Simulation summary

With r²SCAN, we obtain for Sn₂Y (space group Cmcm) an atomic volume of 26 Å³ per atom.
Calculations on Ca₃Li₂Na₇O₄ (space group P3̄m1) with r²SCAN yield an atomic volume of 21 Å³ per atom.
Calculations on ZnLiN (space group P4/nmm) with rev-vdW-DF2 yield an atomic volume of 10 Å³ per atom. Measurements on ZnLiN (F-43m) find a volume of 9.67 Å³/atom (diffraction).
With r²SCAN, we obtain for Al4Sb2O9 (space group P321) an atomic volume of 13 Å³ per atom.
Calculations on SnNb2CCl2 (space group P-3m1) with GGA-PBEsol yield an atomic volume of 19 Å³ per atom.
With r²SCAN, we obtain for CuNiNaP₂ (space group I4̄m2) an atomic volume of 14 Å³ per atom.
Calculations on Tc₅ReTi₂ (space group R3̄m) with r²SCAN yield an atomic volume of 15 Å³ per atom.
Calculations on CaCl₂O₄ (space group C2/m) with r2SCAN+rVV10 yield an atomic volume of 14 Å³ per atom. In the lab, CaCl2O4 (Ccce) shows a volume of 14.84 Å³/atom (293 K, diffraction).
With vdW-DF3-opt2, we obtain for Sn₃MgTe₄ (space group I4/mmm) an atomic volume of 31 Å³ per atom.
With r2SCAN+rVV10, we obtain for AlInS₃ (space group R3m) an atomic volume of 21 Å³ per atom.
Calculations on CuAcO₃ (space group Pm3̄m) with r²SCAN yield an atomic volume of 12 Å³ per atom.
With rev-vdW-DF2, we obtain for SBr₃Cl (space group Pc) an atomic volume of 30 Å³ per atom.
With r2SCAN+rVV10, we obtain for PbBiO2I (space group I4mm) an atomic volume of 22 Å³ per atom.
Calculations on PbThTe (space group I4/mmm) with r2SCAN+rVV10 yield an atomic volume of 30 Å³ per atom.
With HSE, we obtain for MgSbAs (space group I2₁2₁2₁) an atomic volume of 27 Å³ per atom.
With r2SCAN+rVV10, we obtain for Zn₃LaP₃ (space group P6₃/mmc) an atomic volume of 20 Å³ per atom.
With GGA-PBEsol, we obtain for AlAg₂Ti₂ (space group I4/mmm) an atomic volume of 16 Å³ per atom.
With rev-vdW-DF2, we obtain for WAg₂S₄ (space group I4̄2m) an atomic volume of 24 Å³ per atom.
Calculations on HgLiSeBr (space group Pmm2) with HSE yield an atomic volume of 28 Å³ per atom.
With r2SCAN+rVV10, we obtain for W₅Cu₆S₁₀Br₆ (space group Cm) an atomic volume of 21 Å³ per atom.
With r²SCAN, we obtain for AlTm₂Ge₃ (space group Pnma) an atomic volume of 20 Å³ per atom.
Calculations on HgSrF₄ (space group I4/mcm) with GGA-PBEsol yield an atomic volume of 15 Å³ per atom.
With r²SCAN, we obtain for NiCaAsH₂ (space group P6̄m2) an atomic volume of 12 Å³ per atom.
With r2SCAN+rVV10, we obtain for Be3As2 (space group I-42d) an atomic volume of 15 Å³ per atom.